First-principles data

- Al2PAs [#166]: DFT-PBEsol elastic stiffness coefficient c33 148.1 GPa, elastic stiffness coefficient c44 59.35 GPa, Poisson's ratio (Voigt–Reuss–Hill average) 0.280, aggregate compressional wave velocity VP 6.507 km/s, transverse sound velocity vt of the polycrystalline aggregate 3.596 km/s, Debye temperature ΘD from the average sound velocity 464.1 K
- Rb3TlCl4 [I4/mmm]: r2SCAN+SOC electron effective mass 0.70 m_0
- GaInS2 [#5]: DFT-PBEsol direction-averaged optical dielectric constant 8.173, orientationally averaged refractive index in the long-wavelength limit 2.859
- In8SnPb [C2/m], -0.8% biaxial strain in the (010) plane: DFT-HSE06 near-Fermi-level density of states (DOS, window half-width ≈ 0.2 eV) 0.396 states/eV per atom, avg. in-plane stress (+ = tension) -0.414 GPa
- Sn5GeSi3C3 [#8], (010) in-plane biaxial strain of +2%: vdW-DF3-opt1 near-Fermi-level density of states (DOS, window half-width ≈ 0.4 eV) 0.135 states/eV per atom
- PdBaO3 [#221]: vdW-DF-C09 formation energy from the elements -1.74 eV per atom
- Hg2CdMgTe4 [#6]: DFT-HSE06 calculated min. direct gap 1.063 eV
- diamond (carbon), -1.2% uniaxial strain parallel to [111]: r2SCAN+D4 (remark: without LO-TO splitting) maximum zone-center phonon frequency (no LO-TO splitting) 1367 cm⁻¹ [experimental value: unstrained C (diamond, Fd-3m): highest zone-centre phonon 1332 cm⁻¹ (single crystal, Raman)]
- CdCu2SiSe2Te2 [#5]: DFT-r2SCAN transverse sound velocity vt of the polycrystalline aggregate 2.100 km/s, Debye temperature ΘD from the average sound velocity 239.1 K
- galena (lead monosulfide): DFT-HSE06 average volume per atom 26.6 Å3/atom [experimental value: volume 25.91 Å³/atom (150 K, diffraction)]
- MgBaB2O5 [#5], (100) in-plane biaxial strain of +1%: DFT-r2SCAN average volume per atom 13.3 Å3/atom
- Al3NiRhIrZr3 [#174]: DFT-PBEsol (remark: without LO-TO splitting) maximum zone-center phonon frequency (no LO-TO splitting) 316 cm⁻¹
- Co2WGeSi2 [#99]: DFT-r2SCAN formation energy from the elements 0.05 eV per atom
- Sc2CAs [#194]: DFT-HSE06 near-Fermi-level density of states (DOS, window half-width ≈ 0.2 eV) 0.197 states/eV per atom
- As4S7 [P-1]: r2SCAN+D3(BJ) density 3.277 g/cm3, average nearest-neighbor distance 2.217 Å, a-axis lattice constant 8.261 Å, unit-cell edge length b 8.262 Å, cell length c 8.685 Å, mean distance between the S site and its first-shell neighbors 2.339 Å
- antiperovskite SnCa3O [#221]: DFT-HSE06 average volume per atom 22.5 Å3/atom [experimental value: volume 22.59 Å³/atom (diffraction)]